Se6SnTa2 [#12], two-dimensional crystal, 1L
functional: LDA
WF: 5.56 eV

Pt2Mo-type Ni2V(010) slab, 7.0 Å thick
functional: GGA-PBEsol
WF: 4.60 eV

delta-Al3Ni2(0001) slab, 19.6 Å thick
functional: PBE+D2
WF: 4.24 eV

FeSb4Ti(100) slab [#97], 10.0 Å thick
functional: WC
WF: 4.63 eV

MoN2Zr(11-20) slab [#187], 7.5 Å thick
functional: GGA-PBE
WF: 3.71 eV

MnP-type iridium monosilicide(001) slab [#62], 12.5 Å thick
functional: GGA-PBE
WF: 4.85 eV
experiment: IrSi (Pnma): work function = 5.08 eV (photoemission in UHV)

graphite (C) [P63/mmc], sheet, 1 layer
functional: LDA
WF: 4.55 eV
experiment: C (graphene monolayer, P63/mmc): work function = 4.4 eV (monolayer, UPS)

GeSb2Te4 [R-3m], (10-11) surface, 7.3 Å film
functional: GGA-PBEsol
WF: 4.56 eV